Q: What does r2SCAN meta-GGA give for rhombohedral FeIr (R-3m, rhombohedral)?
A: The calculated energy gap is 0.0 eV.

Task: estimate the DFT-LDA result for tetragonal SrTiO3 (P4mm, tetragonal) (remark: doubtful: it includes the strain energy of another functional's geometry).
Answer: relative energy E_rel (reference: Pm-3m structure) 0.12 meV atom⁻¹

Q: What does DFT (PBE) give for 4H-Ge (-2.4% biaxial strain in the (0001) plane)?
A: The lowest q = 0 optical phonon frequency ν_opt (minus sign if imaginary) is 47.82 1/cm.

Q: What does DFT (PBE) give for monoclinic ordered HgS0.5Se0.5 (Cm, monoclinic) (remark: doubtful: it includes the strain energy of another functional's geometry)?
A: The formation enthalpy is -0.2 eV atom⁻¹.

Q: What does GFN1-xTB (tight binding) give for orthorhombic InGa2P3 (Imm2, orthorhombic)?
A: The volume is 23 Å³ per atom.

Task: estimate the DFT (PBEsol) result for TiSi2O6 (C2) (+2% biaxial strain in the (100) plane) (remark: doubtful).
Answer: effective mass of electrons 4.44 m_0

Q: What does DFT (PBE) give for zinc-blende GeC (F-43m) (+3.6% uniaxial strain along [111], other dimensions held) (remark: without LO-TO splitting)?
A: The highest phonon wavenumber at q = 0 (without LO–TO splitting) is 635 1/cm.

Q: What does DFT (PBE) give for tetragonal Mo2CrB2 (P4/mbm, tetragonal)?
A: The volume is 11 Å³ per atom.

Task: estimate the PET-MAD-S 1.6 (machine-learned potential) result for monoclinic PbWO5 (Pc, monoclinic).
Answer: lowest q = 0 optical phonon frequency ν_opt (minus sign if imaginary) 43.04 1/cm

Task: estimate the DFT (PBEsol) result for trigonal AuNi3In4 (P3m1, trigonal).
Answer: DOS near EF (about ±0.2 eV) 0.667 states/eV per atom

Q: What does HSE06@PBE give for orthorhombic SrPbPI (Pmm2, orthorhombic)?
A: The calculated smallest direct gap is 1.694 eV.

Task: estimate the DFT (PBEsol) result for In3P2As (Imm2).
Answer: volume 26 Å³ per atom

Q: What does DFT (PBEsol) give for a 2D form of WSSe?
A: The average nearest-neighbor distance is 2.443 Å, the thickness excluding van der Waals radii is 3.243 Å, the unit-cell parameter a is 3.207 Å and the average distance from the W site to its 6 nearest neighbors is 2.462 Å.

Task: estimate the rev-vdW-DF2 result for hexagonal WReS4 (P-6m2, hexagonal).
Answer: magnetic moment per atom 0.1 μB per atom

Q: What does PBE+D3(BJ) give for SnCuO2 (P4mm)?
A: The volume is 15 Å³ per atom.

Q: What does DFT (PBEsol) give for tetragonal ordered KBr0.5I0.5 (P4/mmm, tetragonal)?
A: The formation enthalpy is -1.7 eV atom⁻¹.

Q: What does LDA (VWN) give for trigonal TiSSe (P3m1, trigonal) (on the lattice of SnSSe) (remark: doubtful: the gap is so narrow that the bands may be crossed or inverted)?
A: The calculated energy gap is 0.1 eV.

Task: estimate the LAK result for cubic SrLaFeTiO6 (F-43m, cubic) (-0.75% uniaxial strain along [111]).
Answer: magnetic moment per atom 0.2 μB per atom

Task: estimate the DFT (PBE) result for RuTe2 (Pa-3) (+3% biaxial strain in the (001) plane) (remark: without LO-TO splitting).
Answer: highest phonon wavenumber at q = 0 (without LO–TO splitting) 213 1/cm
Measurements on unstrained RuTe2 (Pa-3) find a highest zone-centre phonon of 247 cm⁻¹ (single crystal, 80 K, far-infrared reflectance peak).

Q: What does DFT-LDA give for tetragonal ordered W0.75Mo0.25O3 (I4mm, tetragonal) (remark: doubtful)?
A: The directionally averaged hole effective mass (harmonic mean) is 1.646 m_0.

Task: estimate the DFT (PBEsol) result for cubic Na2TiCl6 (Fm-3m, cubic) (remark: doubtful).
Answer: effective mass of electrons 1.70 m_0

Task: estimate the DFT (PBEsol) result for cubic NaLaZr2O6 (Fm-3m, cubic) (remark: doubtful: it includes the strain energy of another functional's geometry).
Answer: relative energy E_rel (reference: Amm2 structure) 105.1 meV atom⁻¹

Task: estimate the PET-OMat-S (machine-learned potential) result for tetragonal Ba3ZrTi2O9 (P4mm, tetragonal) (-1.2% uniaxial strain along [100]).
Answer: volume 14 Å³ per atom

Q: What does DFT (PBE) give for tetragonal IrAl2 (I4/mcm, tetragonal) (on the lattice of IrCo2)?
A: The average nearest-neighbor distance is 2.486 Å and the average distance from the Al site to its 5 nearest neighbors is 2.503 Å.

Task: estimate the PET-OMAD-S (machine-learned potential) result for orthorhombic SnPbGe2 (Pmm2, orthorhombic) (-0.8% biaxial strain in the (100) plane).
Answer: lowest q = 0 optical phonon frequency ν_opt (minus sign if imaginary) 33.08 1/cm

Task: estimate the PBE+D3(BJ) result for rhombohedral InSbSe2Te (R3m, rhombohedral) (remark: doubtful: the gap is so narrow that the bands may be inverted).
Answer: directionally averaged hole effective mass (harmonic mean) 0.455 m_0

Q: What does MACE-MPA-0 (machine-learned potential) give for rhombohedral Pd2Fe3 (R-3m, rhombohedral)?
A: The formation enthalpy is 0.0 eV atom⁻¹.

Q: What does PET-MAD-S 1.6 (machine-learned potential) give for trigonal TaSiC2 (P3m1, trigonal)?
A: The Hill-averaged shear modulus GH is 110.5 GPa, the E_VRH is 281.7 GPa, the elastic tensor component C11 is 366.5 GPa, the elastic tensor component C12 is 92.43 GPa, the elastic tensor component C13 is 137.8 GPa and the elastic tensor component C33 is 421.4 GPa.

Q: What does SCAN give for zinc-blende ZrC (F-43m, cubic)?
A: The volume is 16 Å³ per atom.
Measurements on ZrC (Fm-3m) find a volume of 12.98 Å³/atom (298 K, diffraction).

Q: What does r2SCAN meta-GGA give for chalcopyrite CuGaTe2?
A: The directionally averaged hole effective mass (harmonic mean) is 0.164 m_0.
Experiment gives CuGaTe2 (I-42d) a hole mass of 0.65 m_e (powder, doped, 300 K, density-of-states mass from measured Seebeck and Hall data).

Task: estimate the MACE-MPA-0 (machine-learned potential) result for tetragonal ScZnAlC2 (P-4m2, tetragonal).
Answer: elastic tensor component C11 167.7 GPa, elastic tensor component C12 170.0 GPa, elastic tensor component C13 67.72 GPa, elastic tensor component C33 177.8 GPa and elastic tensor component C44 -27.08 GPa

Q: What does DFT (PBE) give for hexagonal TiMoN2 (P6_3/mmc, hexagonal) (-2% biaxial strain in the (0001) plane) (remark: without LO-TO splitting)?
A: The highest phonon wavenumber at q = 0 (without LO–TO splitting) is 613 1/cm.